Calculated properties

1. fluorite-type PtAl2, +1.12% shear strain between [001] and [110]: HSE lowest zone-center optical phonon frequency (negative if imaginary) 232.8 cm-1
2. tetragonal AlBN2 (P-4m2), +1.5% biaxial strain in the (110) plane: GGA-PBEsol calculated band gap 2.93 eV
3. CdGe2I6 (C2/m): DFT-LDA E_form -0.76 eV per atom
4. trigonal Cd3Mg3S2Se4 (P-3m1): HSE volume per atom 20.8 Å^3/atom
5. tetragonal AlN (P42/mnm), at 3 GPa: HSE calculated band gap 5.31 eV [experiment: AlN (wurtzite, P63mc) at ambient pressure: band gap 6.1 eV (single crystal, 1.7 K, optical reflectance plus estimated exciton binding energy)]
6. Ba2Ag3P (Pmm2): GGA-PBEsol D(E) averaged from about 0.2 eV below to about 0.2 eV above EF 0.413 states/eV per atom, Voigt–Reuss–Hill shear modulus 20.78 GPa, VRH-averaged elastic modulus E 54.41 GPa, polarization-averaged intraband plasma energy 3.247 eV, direction-averaged resistivity scaling figure of merit (ρ0λ) 24.79 10⁻¹⁶ Ω m², Poisson's ratio (Voigt–Reuss–Hill average) 0.309
7. trigonal Ge5Si2C (P3m1), -0.75% uniaxial strain along [11-20]: r²SCAN strain averaged over the two transverse directions 0.157 %
8. WTa2Al (P42/mmc): PET-OMAD-S (machine-learned potential) volume per atom 16.4 Å^3/atom
9. cubic KBaHgBi (F-43m): GGA-PBEsol bulk modulus 24 GPa
10. cubic Cs2KRhH6 (Fm-3m): DFT-LDA lowest zone-center optical phonon frequency (negative if imaginary) 70.89 cm-1
11. orthorhombic CaScZn4 (Pmmm), +2% biaxial strain in the (001) plane, other dimensions held: HSE lowest zone-center optical phonon frequency (negative if imaginary) 79.55 cm-1
12. rhombohedral MgGa2Te4 (R-3m): r²SCAN electron band mass 0.10 m_0
13. triclinic ordered PtI0.5Br1.5 (P1), -3% biaxial strain in the (001) plane: r²SCAN (remark: without LO-TO splitting) ω_max(Γ) 240 cm-1
14. orthorhombic Zr3HfTi2Ge2Si (Amm2): PET-OMat-S (machine-learned potential) volume per atom 18.6 Å^3/atom
15. half-Heusler LiZnAs (F-43m): AM05 volume per atom 17.4 Å^3/atom
16. SrLa2PbO6 (R-3), on the lattice of SrLa2SnO6: mTASK calculated band gap 4.11 eV